* Ga5AlN5As (space group P3m1), pressure: 3 GPa: r²SCAN+rVV10 theoretical electronic band gap 0.00 eV
* GaOs2W (space group P4/mmm): PBEsol average DOS within approximately ±0.2 eV of the Fermi level 0.518 states/eV per atom, ⟨vF⟩ 5.874 10⁵ m/s, GH 120.5 GPa, VRH Young's modulus 320.4 GPa, elastic stiffness coefficient c11 442.0 GPa, elastic stiffness coefficient c12 216.9 GPa
* zinc metavanadate (space group C2), -3% [100] uniaxial strain, lateral dimensions fixed: HSE06 theoretical electronic band gap 4.13 eV [expt.: ZnV2O6 (C2): optical gap = 2.09 eV (from a Tauc plot for an indirect gap, at an unstated temperature, by diffuse reflectance, on a powder)]
* zinc diphosphide (space group R3m), -0.5% isotropic strain within the (11-20) plane: BEEF-vdW average DOS within approximately ±0.2 eV of the Fermi level 0.345 states/eV per atom, ⟨vF⟩ 8.848 10⁵ m/s